Simulation summary

Within PBEsol+D3(BJ), K2AuCuTe2 [C2/m] is found to have a calculated direct band gap of 1.033 eV.

Within LDA+U, cubic Cs2NpI6 [Fm-3m, cubic] is found to have a magnetization M of 0.37 μB/atom.

Within WC, CuHg2AlSe4 [Cm] (+1% uniaxial strain along [001]) is found to have a strain-induced change in total energy of 0.288 meV atom⁻¹ and an applied uniaxial stress (σ > 0 for tension) of 0.403 GPa.

Within r2SCAN meta-GGA, tetragonal Pb2HgS3 [I4/mmm, tetragonal] is found to have an E_f of -0.48 eV atom⁻¹.

Within DFT-LDA, hexagonal La2PdNiBi2 [P-6m2, hexagonal] is found to have an electronic density of states near the Fermi level (within about 0.2 eV) of 0.502 states/eV per atom.

monoclinic Ru2Ta2C3 [C2/m, monoclinic] (using the Cr2Ta2C3 cell parameters) was studied in DFT (PBEsol), where its Debye temperature derived from elastic moduli equals 480.7 K.

trigonal Nb2W2S7Se [P3m1, trigonal] was studied in r2SCAN+D3(BJ), where its electronic density of states near the Fermi level (within about 0.4 eV) equals 0.359 states/eV per atom.

Within HSE06 hybrid DFT, cubic ScPtCuGa [F-43m, cubic] is found to have an E_f of -0.83 eV atom⁻¹.

Within DFT (PBEsol), orthorhombic Hf2TiNi4Ge4 [Immm, orthorhombic] (uniaxial [010] strain of +0.8%) is found to have a mean atomic volume of 14.2 Å^3/atom.

triclinic Cd2Mn2SSe3 [P1, triclinic] (under uniaxial strain of +2.4% in the [001] direction, other dimensions fixed) was studied in TPSS, where its magnetization M equals 0.00 μB/atom.

triclinic C4H9NO2Se [P-1, triclinic] (under an applied pressure of 1.5 GPa) was studied in DFT-LDA, where its effective mass of electrons equals 2.09 mₑ.

Within HSE06 hybrid DFT, hexagonal BaFe4O7 [P63/m, hexagonal] (uniaxial [1-100] strain of +0.75%) (remark: not the ground state) is found to have a lattice parameter c of 13.81 angstrom, a volumetric mass density of 4.852 g/cm3, a mean nearest-neighbour distance of 1.980 angstrom, a smallest first-neighbour distance of iron of 1.870 angstrom, a distance from iron to the furthest atom in its first coordination sphere of 2.077 angstrom and a mean ε_trans of -0.245 %. In the lab, unstrained BaFe4O7 (P63/m) shows a = 5.16, c = 13.811 Å (diffraction).

YbBO3 [R-3c] was studied in HSE06+BSE, where its binding energy of the first direct exciton equals 1.163 eV, its energy of the first bright exciton equals 6.721 eV, its spectral reflectance at 589 nm equals 9.168 % and its 589 nm refractive index equals 1.869. When YbBO3 (phase not stated) is measured, the refractive index is 1.822 (at 589 nm, greatest principal value).

tetragonal Pb2Cd2SeTe3 [I4/mmm, tetragonal] was studied in HSE06 hybrid DFT (remark: doubtful: it includes the strain energy of another functional's geometry), where its E_f equals -0.42 eV atom⁻¹.

C14H12Cl6Si2 [P-1] was studied in HSE06+D3, where its calculated direct band gap equals 5.255 eV.

Within DD-r2SCANH, cubic Cs2AuRhF6 [Fm-3m, cubic] is found to have a calculated band-gap energy of 3.89 eV.

Within HSE06 hybrid DFT, KNbO3 [Amm2] (at 5 GPa) is found to have a calculated band-gap energy of 3.36 eV.

Within HSE06 hybrid DFT, monoclinic CuNbO3 [C2/m, monoclinic] (uniaxial [001] strain of +1%) is found to have a calculated direct band gap of 2.295 eV. When unstrained CuNbO3 (C2/m) is measured, the smallest direct gap is 2.09 eV (powder, diffuse reflectance).

rhombohedral GdCuO3 [R-3c, rhombohedral] was studied in DFT (PBEsol), where its magnetization M equals 1.39 μB/atom.

CdMg4SeTe4 [Imm2] was studied in DFT (PBEsol), where its Voigt–Reuss–Hill shear modulus equals 12.43 GPa, its E_Hill equals 33.69 GPa, its Poisson's ratio (Hill) equals 0.355, its aggregate compressional wave velocity VP equals 3.658 km/s and its polycrystalline shear wave velocity equals 1.733 km/s.

orthorhombic Cd3Mg2Se4Te [Imm2, orthorhombic] was studied in DFT (PBEsol), where its polycrystalline shear wave velocity equals 1.751 km/s and its Debye temperature derived from elastic moduli equals 192.3 K.

Within r2SCAN meta-GGA, rhombohedral Y2C3N6 [R-3c, rhombohedral] (+3.6% (0001) biaxial strain, out-of-plane dimension fixed) is found to have a strain-induced change in total energy of 16.00 meV atom⁻¹ and a mean in-plane stress (negative in compression) of 4.407 GPa.

triclinic C18H4Cl4N4S4 [P-1, triclinic] (under an applied pressure of 2 GPa) was studied in rVV10, where its calculated direct band gap equals 1.114 eV.

Within HSEsol, orthorhombic ZrTaV6 [Amm2, orthorhombic] is found to have a mean atomic volume of 14.7 Å^3/atom.